Calculated properties

compound & symmetry & case & functional & remark & result & expt. \\
\hline
hexagonal cesium magnesium bromide & No. 194 & at the lattice parameters of CsCdBr3 & DFT-r2SCAN & - & mean electron mass 0.33 electron masses & - \\
ScGe$_{2}$SbS$_{5}$ & P3m1, trigonal & - & GW (G₀W₀@PBE) & - & computed band gap 1.0 eV & - \\
HfTiMo$_{2}$Si$_{4}$ & Pm, monoclinic & - & PET-OMat-S (machine-learned potential) & - & volume 15 Å³ per atom & - \\
Li$_{2}$InSb & P4/mmm, tetragonal & - & PET-OMat-S (machine-learned potential) & - & volume 21 Å³ per atom & - \\
NbRu2IrO8 & Cmm2 & +1% uniaxial strain along [001] & DFT (LDA) & - & density of states within about 0.4 eV of the Fermi level 0.473 states/eV per atom; energy relative to the unstrained cell 0.662 meV/atom; uniaxial stress, positive in tension 2.446 GPa & - \\
ZrTiN2 & P3m1 & - & DFT-PBE & - & density of states within about 0.4 eV of the Fermi level 0.394 states/eV per atom & - \\
BeS & Fm-3m & - & DFT (LDA) & doubtful: it includes the strain energy of another functional's geometry & energy relative to the zinc blende structure 429.3 meV/atom & - \\
CuFe$_{7}$C$_{2}$ & P4/mmm, tetragonal & (001) plane strained biaxially by -1.5%, remaining dimensions unchanged & DFT (LDA) & - & mean distance to the nearest neighbour 1.962 Å; shortest distance from Fe to its first shell of neighbours 1.799 Å; longest distance from Fe to its first shell of neighbours 2.582 Å & - \\
WC-type NbN & P-6m2 & - & DFT-PBE & - & volume 11 Å³ per atom & volume 10.44 Å³/atom (diffraction) \\
Cu3Ag3Sn2 & P4mm & -4.5% biaxial strain in the (001) plane & DFT-PBE & doubtful & energy relative to the unstrained cell 14.92 meV/atom & - \\
Co$_{2}$FeNbO$_{6}$ & P2$_{1}$/c, monoclinic & - & DFT-r2SCAN & - & largest spin moment on one atom 4.110 μB & - \\
Rb$_{2}$OsCl$_{3}$Br$_{3}$ & Fmm2, orthorhombic & - & MACE-MPA-0 (machine-learned potential) & without LO-TO splitting & top optical phonon 295 cm⁻¹ & - \\
Sb$_{2}$Te$_{3}$ & R$\bar{3}$m, rhombohedral & +0.75% uniaxial strain parallel to [11$\bar{2}$0] & PBE+D3(BJ) & - & lattice constant c 29.73 Å; density 6.599 g/cm³; mean distance to the nearest neighbour 3.034 Å; shortest distance from Sb to its first shell of neighbours 3.005 Å; longest distance from Sb to its first shell of neighbours 3.154 Å; mean transverse strain -0.257 % & unstrained Sb2Te3 (tetradymite, R-3m): a = 4.264, c = 30.458 Å (298 K); unstrained Sb2Te3 (trigonal, R-3m): density 6.47 g/cm³ \\
RuCoPdSi$_{6}$ & P3m1, trigonal & - & DFT-PBE & - & energy of formation -0.3 eV per atom & - \\
ScLaSi2O7 & C2 & - & DFT-PBEsol & - & energy of formation -3.3 eV per atom & - \\
FeIr$_{6}$Pd & P4/mmm, tetragonal & - & MACE-MPA-0 (machine-learned potential) & - & bulk modulus 320 GPa & - \\
CaCl2 & - & sheet, -3% uniaxial strain in its plane, at right angles to a shortest lattice vector & DFT-PBEsol & - & energy relative to the unstrained cell 3.293 meV/atom; uniaxial stress, positive in tension -0.736 N/m & - \\
AlInAs$_{2}$ & P3m1, trigonal & - & DFT-PBE & doubtful: it includes the strain energy of another functional's geometry & energy of formation -0.1 eV per atom & - \\
TiAl & P4/nmm, tetragonal & -1% uniaxial strain parallel to [100] & DFT-r2SCAN & - & lattice constant c 8.194 Å; density 3.825 g/cm³; mean distance to the nearest neighbour 2.803 Å; shortest distance from Al to its first shell of neighbours 2.803 Å; longest distance from Al to its first shell of neighbours 2.840 Å; mean transverse strain 0.264 % & unstrained TiAl (P4/mmm): density 3.9 g/cm³ \\
Cs$_{2}$CuV$_{3}$F$_{12}$ & C2/m, monoclinic & - & DFT-r2SCAN & - & largest spin moment on one atom 2.060 μB & - \\
YAgOS & I$\bar{4}$m2, tetragonal & - & PET-MAD-S 1.6 (machine-learned potential) & - & volume 18 Å³ per atom & - \\
TiO$_{2}$ & P6$_{2}$22, hexagonal & - & DFT (LDA) & - & computed band gap 3.3 eV & TiO2 (anatase, I41/amd): band gap 3.2 eV \\
SnGeSi$_{2}$O$_{8}$ & C2/m, monoclinic & - & PET-MAD-S 1.6 (machine-learned potential) & without LO-TO splitting & top optical phonon 869 cm⁻¹ & - \\
Ga$_{5}$Sb$_{4}$As & R3m, rhombohedral & - & SevenNet-l3i5 (machine-learned potential) & - & volume 28 Å³ per atom & - \\